monoclinic As2 Nb1 (space group C2/m, #12) | MS2 | calculated band gap 0.00 eV; vs experiment: band gap = 0 eV (a metal, no gap)
Al1 Cu1 Pd1 Zn1, (110) surface slab, about 11 Å thick, with In for the outermost Al | HSEsol | calculated band gap 0.00 eV
monoclinic Nb2 Se6 Ti1 (space group C2/m, #12), 2D sheet, 2 layers | DFT (LDA) | calculated band gap 0.00 eV
orthorhombic Ba1 Cu2 Hf1 Se4 (001) surface (space group I222, #23), 12.7 Å film | HISS | calculated band gap 3.03 eV
tetragonal La2 Mg1 N2 (space group I4/mmm, #139) | HISS+SOC | calculated band gap 0.00 eV
orthorhombic Mn1 Ni3 Se2 Te2 (space group Cmm2, #35) | DFT (LDA) | calculated band gap 0.00 eV
rhombohedral C1 Ti4 (10-11) surface (space group R-3m, #166), 5.1 Å film | hybrid DFT (HSE06) | calculated band gap 0.00 eV
orthorhombic Sc2 Te3 (010) surface (space group Immm, #71), 14.4 Å film | hybrid DFT (HSE06) | calculated band gap 1.09 eV
tetragonal Hg2 Si1 Te4 (101) surface (space group I-42m, #121), 11.1 Å film | DFT (r2SCAN) | calculated band gap 1.37 eV
trigonal Co4 Ir1 Ni3 (11-20) surface (space group P3m1, #156), 3.8 Å film | HSE12s | calculated band gap 0.00 eV
CaMgGe (space group Pnma), (100) surface, 11.1 Å film | evGW0@r2SCAN (remark: doubtful: the k-points may have missed a band edge, or a crossing of bands) | calculated band gap 0.59 eV
hexagonal C2 S1 Sc4 Se1 (11-20) surface (space group P-6m2, #187), 6.9 Å film | DFT (LDA) | calculated band gap 0.88 eV
orthorhombic Cd2 Se1 Te1 (space group Pmc21, #26) | HSE12s+SOC | calculated band gap 1.28 eV
tetragonal Al2 Co1 Ta1 (110) surface (space group P4/mmm, #123), 12.0 Å film | hybrid DFT (HSE06) | calculated band gap 0.00 eV
orthorhombic Mo1 S1 Se1 (space group Pmmn, #59) | r2SCAN+rVV10 | calculated band gap 0.99 eV; vs experiment: Mo1 S1 Se1 (P3m1): optical gap = 1.68 eV (film, 1 layer, photoluminescence)
hexagonal N1 Sn1 Y2 (10-10) surface (space group P63/mmc, #194), 15.1 Å film | r2SCAN+SOC | calculated band gap 0.00 eV